Calculated properties

Ga₃Tl₂P₃S₃ (Pm), in the unit cell of Tl₂In₃P₃S₃ | DFT-HSE06 | calculated minimum direct band gap 0.980 eV
CdAg₂GeS₄ (I-4), +1.5% (001) biaxial strain | SCAN | calculated minimum direct band gap 1.176 eV [experiment: unstrained CdAg2GeS4 (Pna21): band gap = 2.32 eV (UV/vis/NIR diffuse reflectance)]
SrS2 (C2/c) | DFT-HSE06 | calculated minimum direct band gap 2.589 eV
bismite (Bi₂O₃), +1.6% (001) biaxial strain | DFT-HSE06 | calculated minimum direct band gap 3.618 eV [experiment: unstrained Bi2O3 (β, tetragonal, P-421c): band gap = 2.58 eV]